Simulation summary

Compound; Space group; Case; Method; Remark; Result; measured
super-Cmcm indium antimonide; -; T = 300 K; r2SCAN+rVV10; "metallic, and in good metals electrons carry most of the heat; the lattice part leaves out scattering by electrons, so may be too high"; "charge-carrier thermal conductivity LσT at 300 K calculated with r²SCAN 26 W/m·K; phononic part of the thermal conductivity for heat flow along the crystallographic a axis 3.1 W/m·K; lattice thermal conductivity along [010] 1.8 W/m·K; lattice thermal conductivity along the c axis 0.54 W/m·K"; "InSb (F-43m): thermal conductivity = 20 W/(m K) (300 K); InSb (zincblende, F-43m): thermal conductivity = 18 W/(m K) (298 K)"
hexagonal yttrium heptatantalate; P-6c2, hexagonal; T = 300 K; r2SCAN; -; "lattice contribution to the thermal conductivity along a within one grain of size 100 nm 1.5 W/m·K; b-axis κ_ph within one 100 nm crystallite 1.5 W/m·K; lattice thermal conductivity along the c axis within a single 100 nm grain 2.1 W/m·K"; -
tetragonal GaNi2SbTi2; I-42d, tetragonal; -; r2SCAN; -; specific heat capacity at constant volume c_V (T = 298 K) 0.339 J/(g K); -
Sr2MnHfO6; I4/m; at 300 K; r2SCAN+U; -; "lattice contribution to the thermal conductivity along a within one grain of size 100 nm 3.7 W/m·K; b-axis κ_ph within one 100 nm crystallite 3.7 W/m·K; lattice thermal conductivity along the c axis within a single 100 nm grain 4.0 W/m·K"; -
NaYS2; R-3m; -; r2SCAN; -; "1D u_rms(Na) at 0 K 0.072 Å; 1D u_rms(Y) at 0 K 0.040 Å; 1D u_rms(S) at 0 K 0.052 Å"; -
BiIn3S6; P21/m; -; r2SCAN and r2SCAN+rVV10; -; "electronic contribution to the dielectric constant 8.40; ε_ionic 35.0; refr. index 2.90; birefringence magnitude 0.374; sub-bandgap reflectance 0.237; clamped-ion polarisability 39.2 Å³ per formula unit"; -
Ag2InGaSe4; I-4; -; r2SCAN+rVV10; -; "rms thermal displacement of Se atoms parallel to c at 298 K 0.151 Å; square root of the mean-square displacement (MSD) of Se along an axis normal to c at 298 K 0.134 Å"; -
cubic lead manganese tungstate; Fm-3m, cubic; -; r2SCAN+U; -; "calculated smallest direct band-gap energy E_g,dir 1.69 eV; calculated E_g (with SOC) 1.29 eV"; -
monoclinic lithium platinate; C2/m, monoclinic; -; r2SCAN; -; "vibrational free energy F_vib at T = 50 K 68 meV/atom; vibrational free energy F_vib at T = 100 K 67 meV/atom; vibrational free energy F_vib at T = 200 K 60 meV/atom; vibrational free energy F_vib at T = 298 K 45 meV/atom; vibrational free energy F_vib at T = 600 K -34 meV/atom; vibrational free energy F_vib at T = 1000 K -196 meV/atom"; -
orthorhombic Ag5F2O4V; Amm2, orthorhombic; electron transport; r2SCAN with spin–orbit coupling; The undoped crystal's own electrons and holes change the coefficient by 10 μV/K or more up to 10¹⁸ per cm³ at 900 K, and the second set's often at heavier doping and lower temperature too. Those values hang on the gap, and on giving electrons and holes the same relaxation time. r2SCAN usually makes a gap too narrow. HSE06 gives these bands a gap of 1.97 eV; "highest power factor normalised by the relaxation time at 300 K 5.8 ×10¹⁰ W/(m K² s); highest power factor normalised by the relaxation time at 600 K 16 ×10¹⁰ W/(m K² s); highest power factor normalised by the relaxation time at 900 K 27 ×10¹⁰ W/(m K² s)"; -
CsCl-type ruthenium monosilicide; Pm-3m, cubic; T = 300 K; r2SCAN; -; "median MFP of heat-carrying phonons 16 nm; median group velocity of heat-carrying phonons 3.7 km s⁻¹; median relaxation time of heat-carrying phonons 4.9 ps"; -
orthorhombic CsHgLiS2; Cmme, orthorhombic; -; r2SCAN+rVV10; -; "vibrational free energy F_vib at T = 50 K 30 meV/atom; vibrational free energy F_vib at T = 100 K 23 meV/atom; vibrational free energy F_vib at T = 200 K -2 meV/atom; vibrational free energy F_vib at T = 298 K -38 meV/atom; vibrational free energy F_vib at T = 600 K -190 meV/atom; vibrational free energy F_vib at T = 1000 K -450 meV/atom"; -